Calculated properties

Measurements on unstrained InSe (P63/mmc) find a highest zone-centre phonon of 227 cm⁻¹ (micro-Raman at room temperature). According to r²SCAN+D3(BJ), β-InSe in P6<sub>3</sub>/mmc (+2% [1-100] uniaxial strain, lateral dimensions fixed) (remark: without LO-TO splitting) has a top optical phonon of 224 cm-1. Experimentally, ZnTe (F-43m) has a volume of 28.08 Å³/atom (diffraction). According to PET-OMAD-S (machine-learned potential), ZnTe in P3m1 has a volume of 28.0 Å³/atom. According to DFT (PBEsol), Nb<sub>2</sub>Fe<sub>3</sub>Sn<sub>2</sub> in R3m has a mean electron mass of 0.35 m_e. According to r2SCAN meta-GGA, Pt4Ag6LiAu in I4/mmm has a volume of 16.2 Å³/atom.